DFT-r2SCAN gives Fe6IrPd4Pt [P4/mmm] a density of 11.55 g/cm³, an energy above competing phases of 49 meV/atom, a cohesive energy of 4.90 eV/atom and a states at Fermi level of 0.71 per eV per atom.
DFT-r2SCAN gives ScCoNi4 [F-43m] a bulk modulus of 173 GPa.
r2SCAN+U predicts that Ni2HfO5 [Cmcm] has a density of 6.79 g/cm³, an energy above competing phases of 185 meV/atom and a states at Fermi level of 0.29 per eV per atom.
DFT-r2SCAN gives the tungsten manganese boride WMnB₄ [R3̄m, #166] a largest atomic moment of 2.76 μB, a magnetisation of 0.00 T, a size of the spin polarisation at Fermi level of 0.00 % and a lead of parallel spins over the best other order of -82 meV per magnetic atom.
DFT-r2SCAN predicts that AlB2-type UB₂ has a shear modulus of 213.7 GPa and a Young's modulus of 476 GPa. Measurements on it find a shear modulus of 130 GPa and a Young's modulus of 316.3 GPa (polycrystal, resonant ultrasound).
DFT-r2SCAN gives the magnesium tantalum oxide MgTaO₃ [P3̄c1, #165] a density of 7.80 g/cm³, an energy above competing phases of 50 meV/atom and a cohesive energy of 6.58 eV/atom.
DFT-r2SCAN gives the (01-15) surface of ScTi4Mn2 [R-3m] a work function of 3.57 eV.
r2SCAN+rVV10 predicts that the silver scandium telluride AgScTe₃ [Pnma, #62] (NM calculation) has a formation energy of -0.68 eV/atom.